MnO [I-4m2]; r2SCAN; volumetric mass density: 4.62 g/cm^3; cohesive energy of the solid: 4.95 eV/atom [expt.: MnO (Fm-3m): density = 5.43 g/cm³ (293 K); MnO (cubic, Fm-3m): cohesive energy = 4.76 eV per atom (atomization enthalpy at 298 K, thermochemical cycle)]
Dy1 Ga2 Ge3 Zn1 [P1]; r2SCAN; volumetric mass density: 6.24 g/cm^3; DOS at E_F: 0.373 per eV per atom
B2 C1 Ti2 [R-3m]; PBE; bulk modulus: 249 GPa
Cs2CuHgCl6 [P42/mnm]; r2SCAN+rVV10; magnetic moment: 0.00 Bohr magnetons per atom
LaMn3Co9B6 [R3m]; r2SCAN; volumetric mass density: 7.60 g/cm^3; decomposition energy (negative if stable): 38 meV atom⁻¹; cohesive energy of the solid: 5.20 eV/atom; DOS at E_F: 0.46 per eV per atom
B6 Cr4 O15 [P21]; r2SCAN+U (remark: the magnetic order is undecided); max. atomic moment: 2.39 Bohr magnetons; magnetic energy difference ΔE = E_other − E_FM (lowest-energy other order): -40 meV per magnetic atom
Ge2 La1 [P-3m1]; PBEsol; magnetic moment: 0.00 Bohr magnetons per atom
Cl12 Sc1 Ti5 [P1]; r2SCAN+U+rVV10; ΔH_f: -1.93 eV/atom
RbPdF3 [Pm-3m]; HSE06; calculated electronic band gap: 3.61 eV
LiV3O4 [I4/mmm]; r2SCAN+U (remark: the magnetic order is undecided); magnetic moment: 0.00 Bohr magnetons per atom
Ba1 O1 Si1 Te2 [P212121]; HSE06+D3; calculated minimum direct energy gap: 2.68 eV; volumetric mass density: 5.33 g/cm^3
W2NiBeSi2 [Cmcm]; r2SCAN; magnetic moment: 0.00 Bohr magnetons per atom
Fe3 O12 Ti2 Tl3 [P321]; the learned potential PET-OMATPES, at its own relaxed structure and not DFT's; equilibrium volume predicted by a machine-learned interatomic potential: 12.61 A^3/atom; MLIP formation energy (MLIP-relaxed structures): -1.698 eV/atom; MLIP energy above competing phases (MLIP-relaxed structures): 112 meV atom⁻¹
LaI [R-3m]; r2SCAN; average volume per atom: 42.8 A^3/atom [expt.: LaI (P63/mmc): volume = 32.46 Å³/atom (diffraction)]
CuFeCl6 [R3]; r2SCAN+U; ΔH_f: -0.78 eV/atom
WRe3Al4 [P4mm]; r2SCAN; ΔH_f: -0.33 eV/atom
Ga2 Mn2 Ni3 Ru1 [R3m]; r2SCAN; ΔH_f: -0.36 eV/atom
Cu1 H6 Sr2 [I4/mmm]; r2SCAN; calculated electronic band gap: 0.00 eV
Rh2VSn [Fm-3m]; r2SCAN; volumetric mass density: 10.11 g/cm^3; decomposition energy (negative if stable): 48 meV atom⁻¹; cohesive energy of the solid: 5.14 eV/atom; DOS at E_F: 0.40 per eV per atom
TbCu3Fe4O12 [Im-3]; r2SCAN+U (remark: 4f moments left out); magnetic moment: 0.00 Bohr magnetons per atom
Sb2 Ti1 [I4/mcm]; PBE; average volume per atom: 21.9 A^3/atom [expt.: volume = 21.42 Å³/atom (293 K, diffraction)]
Cu1 Fe1 O6 Sm2 [P21/c]; HSE06 (remark: 4f levels left out); calculated minimum direct energy gap: 1.93 eV
Ni1 O6 Pd3 [Immm]; r2SCAN+U (remark: the magnetic order is undecided); max. atomic moment: 1.72 Bohr magnetons; μ_0M: 0.11 T; unsigned degree of spin polarisation at E_F: 75 %; magnetic energy difference ΔE = E_other − E_FM (lowest-energy other order): -0.3 meV per magnetic atom
C1 Co2 Ge1 La1 [Cmcm]; r2SCAN; average volume per atom: 14.8 A^3/atom